DFT results

When Ta3W2Ru5 (P2/m) (at 4 GPa) is calculated with GGA-PBE, the cell length a is 6.930 angstrom, the cell length b is 2.984 angstrom, the lattice constant c is 7.511 angstrom, the ρ is 15.28 g/cc, the mean distance to the closest neighbouring atom is 2.629 angstrom and the shortest W–X distance (X in the first shell) is 2.621 angstrom.

When tetragonal AlRu<sub>2</sub>Ti (P4/mmm, #123) (ε = +3% along [001], all other strain components zero) is calculated with GGA-PBEsol, the mean distance to the closest neighbouring atom is 2.633 angstrom, the shortest Ti–X distance (X in the first shell) is 2.638 angstrom and the largest Ti–ligand distance in the first coordination shell is 2.638 angstrom.

When zinc-blende InAs (F-43m) (+2.25% shear strain between [001] and [110]) is calculated with PET-OMat-S (machine-learned potential), the energy relative to the unstrained structure is 1.612 meV/atom and the shear component of the stress tensor is 0.773 GPa.

When hexagonal ZrTiN<sub>2</sub> (P-6m2, #187) is calculated with PW91, the DOS near E<sub>F</sub> (about ±0.2 eV) is 0.295 states/eV per atom and the mean magnitude of the group velocity on the Fermi surface is 4.093 10⁵ m/s.

We ran GGA-PBEsol on akimotoite (MgSiO<sub>3</sub>) (R-3, #148) (+3% (0001) biaxial strain) and found that its energy relative to the unstrained structure is 25.11 meV/atom and its mean in-plane normal stress in the tension-positive convention is 14.93 GPa.

We ran GGA-PBE on hexagonal Al<sub>5</sub>Co<sub>3</sub>Ir<sub>2</sub> (P-6m2, #187) and found that its magnetic moment per atom is 0.5 μB/atom.

When a 2D sheet of BiTeCl (uniaxial ε = +0.8% along the shortest lattice translation) is calculated with GGA-PBEsol, the energy relative to the unstrained structure is 0.155 meV/atom and the in-plane uniaxial stress (+ tensile, − compressive) is 0.226 N/m.

Measurements on unstrained Mg2Ge (Fm-3m) find a Debye temperature of 363 K. We ran PET-OMAD-S (machine-learned potential) on cubic Mg<sub>2</sub>Ge (in the Mg<sub>2</sub>Si lattice) and found that its longitudinal sound velocity v<sub>l</sub> (polycrystalline) is 5.700 km/s, its aggregate shear-wave velocity V<sub>S</sub> is 3.447 km/s and its elastic-constant Debye temperature T<sub>D</sub> is 410.7 K.

We ran GGA-PBEsol on CuAu-ordered AlGaAs<sub>2</sub> (P-4m2, #115) (+1% (001) biaxial strain) and found that its average volume per atom is 23 Å3/atom.

We ran RPBE+D3 on cubic AlB<sub>3</sub>As<sub>4</sub> (P-43m, #215) (-4.5% (001) biaxial strain) and found that its harmonic average of the effective mass of holes over crystal directions is 0.236 m0, its energy relative to the unstrained structure is 48.32 meV/atom and its mean in-plane normal stress in the tension-positive convention is -11.26 GPa.

We ran HSEsol on a 2D sheet of Bi<sub>2</sub>Te<sub>3</sub> and found that its calculated smallest direct gap is 1.704 eV.

We ran CHGNet 0.3.0 (machine-learned potential) on hexagonal Ir<sub>6</sub>WNb (P-6m2, #187) and found that its average volume per atom is 15 Å3/atom.

In the lab, TiC (Fm-3m) shows a volume of 10.13 Å³/atom (diffraction). When zinc-blende TiC (F-43m, #216) is calculated with r²SCAN, the average volume per atom is 13 Å3/atom.

We ran r²SCAN+rVV10 on hexagonal Sn<sub>3</sub>Ge<sub>3</sub>N<sub>8</sub> (P-6, #174) and found that its conduction-band effective mass is 0.17 m0.

We ran GGA-PBE on Ga3AlP3As (Cm) (-1.5% biaxial strain in the (001) plane) and found that its cell length a is 12.85 angstrom, its cell length b is 3.876 angstrom, its lattice constant c is 6.871 angstrom, its ρ is 3.974 g/cc, its mean distance to the closest neighbouring atom is 2.374 angstrom and its shortest P–X distance (X in the first shell) is 2.361 angstrom.

We ran GGA-PBEsol on hexagonal MnCoP (P-62m, #189) (+1.5% strain applied along the [1-100] axis) and found that its mean transverse strain ε<sub>trans</sub> is -0.439 %.

When trigonal GaBNP (P3m1, #156) (at a pressure of 10 GPa) is calculated with MACE-MPA-0 (machine-learned potential), the minimum optical phonon frequency ω<sub>min</sub> at the Γ point (imaginary modes negative) is 123.8 cm-1.

When HfNbO8V2 (C2/m) is calculated with PET-OMat-S (machine-learned potential), the minimum optical phonon frequency ω<sub>min</sub> at the Γ point (imaginary modes negative) is -934.5 cm-1.

We ran r²SCAN on orthorhombic TiHfAl<sub>4</sub>O<sub>10</sub> (Amm2, #38) (+2.4% (001) biaxial strain) and found that its calculated band-gap energy is 3.5 eV.

We ran rev-vdW-DF2 on monoclinic NaN<sub>3</sub> (C2/m, #12) (at a pressure of 1.5 GPa) and found that its harmonic average of the effective mass of holes over crystal directions is 2.311 m0.

We ran PBE+D3(BJ) on tetragonal Nb<sub>2</sub>Bi<sub>2</sub>PbO<sub>9</sub> (I4/mmm, #139) (at a pressure of 4 GPa) and found that its calculated smallest direct gap is 2.005 eV.

We ran GGA-PBE on monoclinic Ga<sub>3</sub>ScMg<sub>2</sub>O<sub>8</sub> (Cm, #8) (+0.75% (001) biaxial strain) and found that its energy relative to the unstrained structure is 0.736 meV/atom and its mean in-plane normal stress in the tension-positive convention is 1.491 GPa.

We ran GGA-PBEsol on tetragonal InAl<sub>5</sub>N<sub>6</sub> (P4/mmm, #123) and found that its elastic-constant Debye temperature T<sub>D</sub> is 928.9 K.

When Ag2InSn (P3m1) (+0.8% biaxial strain in the (0001) plane) is calculated with PET-MAD-S 1.6 (machine-learned potential), the average volume per atom is 22 Å3/atom.

We ran GGA-PBE on monoclinic ZrHf<sub>2</sub>Ta<sub>3</sub>Sb<sub>2</sub> (Pm, #6) and found that its mean bond length between the Zr site and its 14 nearest neighbours is 3.168 angstrom.

We ran LDA on monoclinic Si<sub>2</sub>GeN<sub>4</sub> (P2<sub>1</sub>/m, #11) and found that its average volume per atom is 11 Å3/atom.

Measurements on NiAs (P63/mmc) at ambient pressure find a volume of 14.07 Å³/atom (diffraction). We ran AM05 on nickeline (NiAs) (P6<sub>3</sub>/mmc, #194) (at a pressure of 2.5 GPa) and found that its average volume per atom is 13 Å3/atom.

When monoclinic Al<sub>5</sub>CuNi<sub>2</sub>Ru<sub>2</sub> (P2/m, #10) is calculated with rev-vdW-DF2 (remark: doubtful: it includes the strain energy of another functional's geometry), the formation enthalpy is -0.6 eV/atom.

We ran GGA-PBE on monoclinic Mo<sub>3</sub>Ti<sub>3</sub>Hf<sub>2</sub>N<sub>8</sub> (Pm, #6) (+1% strain applied along the [001] axis) and found that its cell length a is 6.077 angstrom, its cell length b is 3.041 angstrom, its lattice constant c is 9.139 angstrom, its ρ is 8.854 g/cc, its mean distance to the closest neighbouring atom is 2.119 angstrom and its shortest N–X distance (X in the first shell) is 2.082 angstrom.

When hexagonal MoWSe<sub>2</sub>Te<sub>2</sub> (P-6m2, #187) is calculated with GGA-PBE (remark: doubtful), the conduction-band effective mass is 0.43 m0.

We ran GGA-PBE on orthorhombic TiZrHf<sub>2</sub>O<sub>8</sub> (C222, #21) (+2.4% (001) biaxial strain) (remark: doubtful) and found that its conduction-band effective mass is 1.01 m0.

When orthorhombic Nb<sub>2</sub>HfN<sub>3</sub> (Immm, #71) is calculated with GGA-PBE, the average volume per atom is 11 Å3/atom.